DFT results

With DFT (LDA), we obtain for cubic Cd13K in Fm-3c a computed Eg of 0.00 eV.
Calculations on NaNO2 in Imm2 (+2% uniaxial strain along [010]) with PBEsol+D3 yield a computed Eg of 2.29 eV. Experiment gives unstrained NaNO2 (Imm2) an optical gap of 3.14 eV (single crystal, 298 K, approximate, optical absorption edge).
Calculations on tetragonal HgTi2C2 in P4mm (+0.75% uniaxial strain along [110]) with DFT (PBEsol) yield a density of electronic states g(E) within roughly 0.2 eV on either side of the Fermi level of 0.302 states/eV per atom.
With DFT (PBE), we obtain for a sheet of ZrHfSe4 (+2.4% biaxial strain in its plane) an ionization potential (IP) of 5.81 eV.
With MEAM (force field), we obtain for hcp Cu (+3% biaxial strain in the (11-20) plane) a volume of 12.3 Å3/atom. In the lab, unstrained Cu (Fm-3m) shows a volume of 11.81 Å³/atom (diffraction).
With AM05, we obtain for Li3N in P6/mmm (+1% biaxial strain in the (0001) plane) a CBM effective mass of 0.28 m_0.
Calculations on orthorhombic NiPdSi2 in Pmn2_1 (-1% uniaxial strain along [001]) with DFT (PBEsol) yield a maximum first-shell bond length around palladium of 2.801 Å and a mean lateral strain ε_lat of 0.385 %.
Calculations on monoclinic Ga6ZnSiN8 in Pm with MACE-MPA-0+D3(BJ) (machine-learned potential) yield a Hill-averaged shear modulus GH of 99.78 GPa, a Hill Young's modulus EH of 249.9 GPa, a νH of 0.253, an aggregate compressional wave velocity VP of 7.210 km s⁻¹, a polycrystalline shear wave velocity of 4.149 km s⁻¹ and a θD from elastic constants of 613.6 K.
Calculations on monoclinic ZrHfSe2Te2 in P2/m (on the lattice of HfPtSe2Te2) with DFT (r2SCAN) (remark: doubtful) yield a density of electronic states g(E) within roughly 0.2 eV on either side of the Fermi level of 0.112 states/eV per atom.
With DFT (PBE), we obtain for orthorhombic Zn6B2C3O3 in Pmm2 (at 12 GPa) a computed Eg of 0.00 eV.
With r²SCAN+rVV10, we obtain for trigonal GeH in P-3m1 a bulk modulus K of 25 GPa.
With DFT (PBEsol), we obtain for orthorhombic FePI in Pmn2_1 a θD from elastic constants of 404.3 K and a directional harmonic mean hole mass ⟨1/mh*⟩⁻¹ of 0.537 m_0.